Calculated properties

Hf3Tc2Pd (space group P4/mmm) / DFT (PBEsol) / volume 17.1 Å³/atom
Ca2AlCrO5 (space group Ima2) / r2SCAN meta-GGA / volume 11.7 Å³/atom
Rb₂Mo₃O₁₀ (space group C2/c) / HSE06 hybrid DFT / volume 18.4 Å³/atom
alpha-Ga₄GeO₈ (space group C2/m) / r2SCANh / volume 10.8 Å³/atom [experimental value: volume = 10.84 Å³/atom (diffraction)]
Ca₃SnTe₄ (space group P4/mmm) / r2SCAN meta-GGA / volume 32.6 Å³/atom
Sc2FeRh5B2 (space group P4/mbm) / r2SCAN meta-GGA / volume 13.1 Å³/atom [experimental value: volume = 13.13 Å³/atom (diffraction)]
Zr₂BN (space group R3̄m) / r2SCAN meta-GGA / volume 13.3 Å³/atom
ErPdGa (space group Pnma) / r2SCAN meta-GGA / volume 19.0 Å³/atom
Li₄Cu₃Ni₃Te₂O₁₆ (space group R32) / r2SCAN meta-GGA / volume 10.4 Å³/atom
CuZnGaSe₃ (space group I4̄2d) / r2SCAN+rVV10 / volume 21.8 Å³/atom
double perovskite Cs₂NaInF₆ / r2SCAN meta-GGA / volume 17.5 Å³/atom [experimental value: volume = 17.65 Å³/atom (diffraction)]
Hf₅Rh₃ (space group P6₃/mcm) / r2SCAN meta-GGA / volume 18.7 Å³/atom